Computed values

double perovskite Ca2TiSiO6 | DFT-PBE | conduction-band effective mass 0.98 m₀
PbFCl-type bismuth oxybromide, -0.75% uniaxial strain along [100] | rev-vdW-DF2 | conduction-band effective mass 0.40 m₀
lithium iron cobalt oxide Li2FeCoO4 (I-4m2, tetragonal) | AM05 (remark: doubtful: it includes the strain energy of another functional's geometry) | energy difference ΔE with respect to the C2/m phase 35.00 meV/atom
SnGe2Si3N8 (Pm) | DFT-PBEsol | calculated energy gap 2.50 eV
titanium vanadium oxide TiVO4 (I-4m2, tetragonal), -0.75% biaxial strain in the (001) plane | DFT (LDA) | strain perpendicular to the (001) plane 1.393 %
rhombohedral nickel subsulfide, -3% biaxial strain in the (0001) plane | DFT-PBE | mean atomic volume 13.0 Å³ per atom [expt.: unstrained Ni3S2 (R32): volume = 13.50 Å³/atom (diffraction)]
La4Y2O9 (R3) | DFT-r2SCAN (remark: doubtful) | hole conductivity effective mass (directional harmonic mean) 1.337 m₀
Sr2NiSn2O7 (P-421m) | PBE+U | unit-cell edge length a 8.367 Å | lattice constant c 5.759 Å
ordered Ca0.5Sr0.5TiO3 (Fm-3m, cubic) | rigid-ion Morse (force field) | lowest optical phonon frequency at Γ (imaginary shown as negative) -95.88 cm-1
ordered HgS0.6Se0.2Te0.2 (R3m, rhombohedral) | DFT-PBEsol | formation energy -0.15 eV atom⁻¹
Au1 Cl6 Cs1 In1 Rb1 (F-43m, cubic) | DFT (LDA) | formation energy -1.65 eV atom⁻¹
tantalum tungsten rhenium selenide TaW2ReSe8 (Pmm2, orthorhombic) | r2SCAN+rVV10 (remark: doubtful) | largest local magnetic moment (spin contribution) 0.464 μB
B1 calcium sulfide | PET-OMat-S (machine-learned potential) (remark: without LO-TO splitting) | highest optical phonon frequency at Γ 217 cm-1 [expt.: highest zone-centre phonon = 229 cm⁻¹ (single crystal, infrared reflection)]
ordered Ga0.5Al0.5N (Pmc21, orthorhombic), -3% uniaxial strain along [010] | DFT-PBEsol | conduction-band effective mass 0.25 m₀
lead selenide (PbSe), free-standing 2D crystal | DFT-PBE | CBM depth below vacuum 3.22 eV
ordered Ga0.75Al0.25P (P3m1, trigonal), +2% uniaxial strain along [0001], other dimensions held | MACE-MPA-0 (machine-learned potential) | elastic strain energy 4.743 meV/atom | uniaxial normal stress (compression negative) 3.555 GPa
cubic barium titanate (Pm-3m, cubic) | mBJ | calculated energy gap 2.71 eV [expt.: band gap = 3.41 eV (thermal gap from high-temperature equilibrium conductivity (above 600 C), conductivity minimum vs PO2)]
mercury beryllium sulfide HgBeS2 (P3m1, trigonal) | DFT-PBEsol | lowest optical phonon frequency at Γ (imaginary shown as negative) 58.10 cm-1
LaCrP3 (P63/mmc) | DFT-PBE | largest local magnetic moment (spin contribution) 1.440 μB
copper scandium tin oxide CuScSn2O6 (R3, rhombohedral) | LDA+U | calculated lowest direct band-gap energy E_dir 0.534 eV
As1 In3 P1 Sb1 (Imm2, orthorhombic), +1.5% biaxial strain in the (100) plane | DFT-HSE06 (remark: doubtful: the step to a band edge, which was taken from another method's bands, may not hold here) | calculated energy gap 0.00 eV
vanadium ruthenium nickel silicide VRu2NiSi4 (Pm, monoclinic), on the lattice of HfRu2NiSi4 | DFT-PBEsol (remark: doubtful: the average over energy may be far from the value at the Fermi level itself, and can even change the other way) | DOS within ~0.2 eV of EF 0.600 states/eV per atom
delta′-NbN (P63/mmc), started as NiAs type | DFT-r2SCAN | stiffness matrix element C13 160.8 GPa | stiffness matrix element C33 788.8 GPa | stiffness matrix element C44 262.4 GPa | energy difference ΔE with respect to the P63/mmc phase 182.6 meV/atom | Poisson's ratio from the Hill-averaged bulk and shear moduli 0.269 | polycrystalline longitudinal elastic wave velocity vl 8.251 km s⁻¹ [expt.: NbN (hexagonal epsilon-NbN, P63/mmc): Poisson's ratio = 0.272 (ceramic, 300 K, ultrasonic interferometry), longitudinal speed of sound = 8.77 km/s (ceramic, 300 K, ultrasonic interferometry)]
CaSn3Se2S2 (P4/mmm), +2% biaxial strain in the (001) plane | DFT-r2SCAN | elastic strain energy 8.649 meV/atom | mean in-plane stress σ∥ (positive = tensile) 2.550 GPa
LiMgGa2Ge2 (P3m1), +6.75% shear strain between [0001] and [1-100] | DFT-PBEsol | average nearest-neighbour interatomic distance 2.654 Å | shortest center-to-vertex distance in the Li coordination polyhedron 2.761 Å | distance from lithium to the furthest atom in its first coordination sphere 3.318 Å
MgSnZn2O4 (Cm), +1.5% uniaxial strain along [001] | rev-vdW-DF2 | conduction-band effective mass 0.24 m₀
intermetallic MnFe2Pd9 (P4/mmm, tetragonal), on the lattice of MnFe2Ni9 | AM05 | net magnetic moment μ 1.01 μB/atom
zinc-blende CdS (F-43m), +0.75% biaxial strain in the (110) plane | DFT-PBEsol | mean atomic volume 25.0 Å³ per atom [expt.: unstrained CdS (F-43m): volume = 24.81 Å³/atom (diffraction)]
Ge3 Hf3 N8 (R3, rhombohedral) | GLLB-SC (remark: doubtful) | hole conductivity effective mass (directional harmonic mean) 1.374 m₀
palladium ruthenium germanide PdRu3Ge4 (Pm, monoclinic) | PET-OMat-S (machine-learned potential) | bulk modulus K 164 GPa
ordered Ge0.5Si2Sn0.5C2 (P3m1, trigonal), +0.75% biaxial strain in the (0001) plane | GFN1-xTB (tight binding) | mean atomic volume 13.7 Å³ per atom
ordered Ge0.3Si0.7 (R3m, rhombohedral), +1.6% biaxial strain in the (010) plane | DFT-PBE | mean atomic volume 22.0 Å³ per atom